vdW-DF3-opt2 predicts that Co2VSi2 in #139 has a volume of 12 Å³ per atom.
DFT-r2SCAN gives tetragonal BaO2 in #139 (+3% shear strain between [001] and [110]) a computed smallest direct gap of 2.741 eV.
DFT-PBEsol predicts that Ta10MoW in #12 (-0.75% biaxial strain in the (001) plane) has a density of states within about 0.4 eV of the Fermi level of 1.096 states/eV per atom, an energy relative to the unstrained cell of 1.690 meV/atom and a mean in-plane stress, positive in tension of -2.307 GPa.
DFT-HSE06 gives La3In2Ga in #164 a volume of 30 Å³ per atom.
vdW-DF gives Na2NiO2 in #164 a volume of 15 Å³ per atom. When Na2NiO2 (Cmc21) is measured, the volume is 11.84 Å³/atom (diffraction).
PET-OMat-S (machine-learned potential) gives 3C-AlN a volume of 11 Å³ per atom. As measured, AlN (P63mc) has a volume of 10.43 Å³/atom (diffraction).
rVV10 gives MoVS3Te in #156 (remark: without LO-TO splitting) a top optical phonon of 425 cm⁻¹.
r²SCAN+SOC gives Ta3MoSi2C2 in #156 (on the lattice of Ta3MoGa2C2) a density of states within about 0.2 eV of the Fermi level of 0.495 states/eV per atom.
DFT (LDA) gives In3AlP2Sb2 in #156 a volume of 28 Å³ per atom.
HISS gives Nb2C in #164 a computed band gap of 0.0 eV. As measured, NbC0.5 (alloy, orthorhombic) has a band gap of 0 eV (a metal, no gap).
DFT-HSE06 predicts that KRbZnSe2 in #46 has an energy of formation of -1.2 eV per atom.
DFT-HSE06 gives BaB2SiS6 in #1 a density of 3.263 g/cm³, a mean distance to the nearest neighbour of 2.082 Å, a lattice constant a of 5.785 Å, a lattice constant b of 5.921 Å, a lattice constant c of 6.000 Å and a mean distance from the S site to its 2 nearest neighbours of 2.002 Å.